First-principles data

Within DFT (r2SCAN), InGaAl2O6 (C2/c) (temperature: 300, grain: 1) is found to have a r2SCAN Boltzmann-transport lattice thermal conductivity κl along the best-conducting direction at 300 K of 7.70 W/(m·K), a κL (avg., isotopically pure, 300 K, r2SCAN-BTE) of 6.32 W/(m·K), a four-phonon (4ph) share of scattering among the phonons responsible for heat transport at 300 K from the Peierls–Boltzmann equation in r2SCAN of 5.5 %, a phonon mean-free-path at a normalised accumulated thermal conductivity of 0.5 at 300 K (Peierls–Boltzmann equation, r²SCAN) of 47.6 nm, a r2SCAN-BTE κl ∥ a at 300 K of 5.81 W/(m·K) and a component of the lattice thermal conductivity tensor along b at 300 K (DFT-r2SCAN, BTE) of 5.41 W/(m·K).
a CaMg2F6(20-1) slab (C2/m, monoclinic) was studied in DFT (r2SCAN), where its surface formation energy equals 0.6 J m-2.
a BaMg10Ag2(021) slab (Fmmm, orthorhombic) was studied in DFT (r2SCAN), where its E_vac − EF equals 3.5 eV.
Within DFT (r2SCAN), LaTcN3 (C2/c, monoclinic) is found to have a ΔEf of -0.8 eV/atom.
SrCaLaBiO6 (Pc, monoclinic) was studied in hybrid DFT (HSE06), where its calculated energy band gap equals 4.1 eV.
ZnTe (F-43m) (carriers: holes) was studied in hybrid DFT (HSE06), where its smallest eigenvalue of the HSE06 hole effective mass tensor equals 0.47 m_0, its maximum effective mass of holes over all directions with the HSE06 hybrid functional equals 0.47 m_0, its density of states effective mass of holes calculated with the HSE06 hybrid functional equals 0.73 m_0, its assured hole density-of-states effective mass (HSE06) equals 0.73 m_0, its p-type Fermi surface complexity factor calculated with the HSE06 hybrid functional equals 2.0 and its assured valence-band Fermi surface complexity factor Nv*K* from HSE06 equals 2.0.
Y6As5 (C2/m, monoclinic) was studied in DFT (r2SCAN), where its mean atomic volume equals 26 A^3/atom.
RbSb2Se4 (P-1) was studied in DFT (r2SCAN), where its ΔEf equals -0.6 eV/atom.
NaCl-type potassium bromide was studied in r²SCAN+rVV10, where its mean atomic volume equals 35 A^3/atom. When KBr (Fm-3m) is measured, the volume is 35.94 Å³/atom (diffraction).
Mn7Ni9 (I4/mmm, tetragonal) was studied in DFT-PBEsol, where its average phonon-limited current spin polarization equals 4 %, its maximum current spin polarization in any direction (electron–phonon scattering only) equals 16 %, its unsigned mean current spin polarisation with phonon scattering alone equals 4 % and its smallest principal value of the phonon-limited resistivity tensor at 300 K equals 17.67 μΩ·cm.
Ti3In2 (P4/m, tetragonal) was studied in DFT (r2SCAN), where its bulk modulus B equals 101 GPa.
Ba2ZnSe3 (Pnma) was studied in r²SCAN+rVV10, where its density equals 5.40 g/cc, its formation energy with respect to competing phases equals -16 meV/atom and its crystal binding energy relative to isolated atoms equals 4.25 eV/atom.
BaHg (Pm-3m, cubic) was studied in the Boltzmann equation for a metal (r²SCAN, scaled by Ziman's formula, with PBEsol's spin-orbit correction), where its electrical resistivity due to phonon scattering at 77 K in the Ziman approximation, using r2SCAN with any correction for spin-orbit interaction equals 6.49 μΩ·cm.
an InPF6(12-32) slab (R-3, rhombohedral) was studied in r²SCAN+rVV10, where its surface formation energy equals 0.2 J m-2.
Sc2SeS2 (Immm) (carriers: holes) was studied in PBEsol, with HSE06's band energies, where its hole mobility along the highest-mobility axis (full matrix elements) equals 190 cm²/Vs, its product of the hole mobility and the 3/2 power of the relative DOS effective mass equals 35 cm²/Vs, its momentum relaxation time τm for holes equals 29 fs, its abs(S) at nh = 10¹⁸ cm⁻³ (same model) equals 340 μV K⁻¹, its acoustic-phonon contribution to the hole resistivity, to the nearest 5% equals 0.00 % and its hole DOS effective mass from the HSE06 band structure equals 0.44 m_0.
CaLaN4 (I41/amd, tetragonal) was studied in DFT (r2SCAN), where its shear modulus equals 42 GPa and its Young's modulus of elasticity equals 112 GPa.
Pd2Zn (Pnma, orthorhombic) was studied in DFT (r2SCAN), where its mean atomic volume equals 14 A^3/atom.
Within r²SCAN, for the best-conducting or the mean polarisation, ScIr3B2 (P-62m, hexagonal) (remark: above a zero of ε1 at 0.67 eV that is too damped to count) is found to have a lowest plasmon energy ħω_p (highest-conductivity or averaged polarization) of 19.03 eV.
Within HSE06+D3, CNI (R3m, rhombohedral) is found to have a HSE06 maximum zone-center phonon frequency without the non-analytical term correction of 2280 1/cm, a Raman scattering efficiency of the strongest peak above 50 cm⁻¹ (HSE06) of 440.5 10⁻⁹ per cm and steradian, a fraction of the total integrated Raman intensity in the strongest peak (HSE06) of 40 % and a total Raman dS/dΩ (HSE06, non-LO modes with ω > 50 cm⁻¹) of 1114.0 10⁻⁹ per cm and steradian. Experimentally, it has a highest zone-centre phonon of 2172 cm⁻¹ (78 K, Raman).
Within AMSET without the carriers' screening of phonons (r²SCAN's bands fitted to HSE06's, with spin-orbit coupling), Sr4Cu2O7 (P21/c, monoclinic) is found to have a μh (AMSET, 600 K) of 1 cm²/Vs, a peak thermoelectric power factor (PF) for holes calculated with AMSET at 600 K of 1.6 μW/(cm K²), an AMSET-predicted Seebeck coefficient α at nh = 10¹⁹ cm⁻³ and T = 600 K of 501 μV K⁻¹, a maximum p-type thermoelectric figure of merit at 600 K (assumed κL) of 0.09, a hole drift mobility along the second-best axis at T = 600 K from AMSET of 1 cm²/Vs and a polar optical phonon scattering rate of holes in the pure crystal at 600 K of 355.5 per ps.
Within DFT-PBEsol, Ca5CuPb3 (P63/mcm, hexagonal) (wavelength: 555, thickness: 200) is found to have a smallest eigenvalue of the plasma frequency tensor of 1.62 eV, an intermediate-to-maximum principal plasma frequency ratio of 0.49, a reflectance at 555 nm of 58 %, a LSPR quality factor −ε′/ε″ (λ = 555 nm) of 0.25, a L* colour parameter of 81.3 and an a* of 0.00.
RhSnS (P21/c, monoclinic) was studied in r²SCAN+rVV10, where its density equals 7.58 g/cc, its formation energy with respect to competing phases equals -14 meV/atom and its crystal binding energy relative to isolated atoms equals 4.76 eV/atom.
orthorhombic SrSnO3 (Pnma) was studied in DFT (r2SCAN), where its electronic part of the relative permittivity at the r²SCAN level equals 3.98.
CoNbO4 (I41md) was studied in r²SCAN+rVV10, where its density equals 5.89 g/cc, its formation energy with respect to competing phases equals 66 meV/atom and its crystal binding energy relative to isolated atoms equals 6.08 eV/atom.